First-principles data

- rhombohedral CdZn4S3Te2 (R3m), at 4 GPa: WC volume 22.8 Å³ per atom
- monoclinic Ba4SnSiSe8 (Pm): PBEsol volume 30.6 Å³ per atom
- Ba2ZrHfO6 (P4/mmm): HSE06 volume 14.6 Å³ per atom
- t-lanthanum orthovanadate: PET-OMAD-S (machine-learned potential) volume 15.5 Å³ per atom [experiment: LaVO4 (P21/c): volume 13.90 Å³/atom (293 K, diffraction)]